{"compound": "antifluorite disodium telluride (110) surface", "system": "10.2 Å thick layer", "method": "LDA", "calculated minimum vertical band gap [eV]": 2.292}
{"compound": "zinc-blende Si0.5Sn0.5 (110) surface", "system": "10.7 Å slab, dangling bonds saturated with H", "method": "RPBE", "calculated minimum vertical band gap [eV]": 1.274}
{"compound": "rock-salt PbTe", "space_group": "Fm-3m", "lab value": "smallest direct gap = 0.32 eV (rocksalt, 300 K)", "method": "HSEsol", "calculated minimum vertical band gap [eV]": 1.025}
{"compound": "chalcopyrite magnesium silicon nitride (110) surface", "space_group": "I-42d", "system": "6.5 Å thick layer", "lab value": "MgSiN2 (Pna21): smallest direct gap = 6.35 eV (film, optical transmittance)", "method": "HSE06@PBE", "calculated minimum vertical band gap [eV]": 3.903}